Calculated properties

With DFT-r2SCAN, we obtain for Rb2Sc2F4Br3Cl (I4mm) a lattice constant a of 5.747 Å, a lattice constant c of 18.00 Å, a density of 3.418 g/cm³, a mean distance to the nearest neighbour of 2.452 Å, a shortest distance from Sc to its first shell of neighbours of 2.031 Å and a longest distance from Sc to its first shell of neighbours of 2.034 Å. With DFT-HSE06, we obtain for LaPtIn3 (I4mm, No. 107) (remark: doubtful: it includes the strain energy of another functional's geometry) an energy of formation of -0.75 eV/atom. Calculations on ordered Cs0.5K0.5S (Imm2, No. 44) with DFT-PBEsol yield a volume of 37.2 Å³/atom. Calculations on HfCu3S4 (P-43m, No. 215) (in the HfAg3S4 lattice) with DFT-HSE06 yield a density of states within about 0.2 eV of the Fermi level of 0.751 states/eV per atom. Calculations on SrScSn (P4/nmm, No. 129) with HSEsol yield a theoretical band gap of 0.00 eV. With DFT-PBEsol, we obtain for wurtzite GaP (biaxial ε∥ = -0.75%, (10-10) plane) a volume of 19.9 Å³/atom. Experimentally, unstrained GaP (F-43m) has a volume of 20.24 Å³/atom (diffraction). Calculations on ordered Mg0.5Zn0.5O (R3m, No. 160) (pressure: 10 GPa) with LAK yield a volume of 11.3 Å³/atom. With DFT-HSE06, we obtain for Sr2NiAl (R3m, No. 160) a theoretical band gap of 0.00 eV. With DFT-HSE06, we obtain for Na4RaP2 (R-3m) (-3% uniaxial strain along [1-100]) (remark: without LO-TO splitting) a top optical phonon of 260 cm-1. With SevenNet-0 (machine-learned potential), we obtain for K2Ti2F4Br3Cl (I4mm) a shear modulus (Hill average) of 19.39 GPa, a Young's modulus (Hill average) of 49.90 GPa, a highest zone-centre vibration of the computed cell of 396.5 cm⁻¹, an energy of mixing from KTiF2Cl2 and KTiF2Br2 in the P4/mmm structure of 0.151 meV/atom, a Poisson's ratio (Hill average) of 0.287 and a longitudinal speed of sound in a polycrystal of 4.552 km/s. Calculations on CsRbZn2Bi2 (P4mm, No. 99) with MACE-MPA-0 (machine-learned potential) yield a shear modulus (Hill average) of 8.12 GPa, a Young's modulus (Hill average) of 20.72 GPa, an elastic constant C11 of 30.97 GPa, an elastic constant C12 of 12.33 GPa, an elastic constant C13 of 10.13 GPa and an elastic constant C33 of 17.89 GPa. Calculations on Cs2NaAlBr6 (Fm-3m) with DFT-PBEsol (remark: without LO-TO splitting) yield a top optical phonon of 287 cm-1. Calculations on KInO2 (R3m, No. 160) with DFT-r2SCAN yield a volume of 14.6 Å³/atom. Calculations on In3PTe2 (I4/mmm, No. 139) with DFT-r2SCAN (remark: doubtful: it relaxed to a cell whose proportions differ from the given one's by over 8%) yield an energy of formation of -0.27 eV/atom. With HISS+SOC, we obtain for Cs5F4Cl (C2/m, No. 12) (strained +1.12% in shear between [100] and [010]) a theoretical band gap of 7.19 eV. Calculations on HfV2O4 (I41/amd) with HISS yield a net moment of 0.00 μB/atom.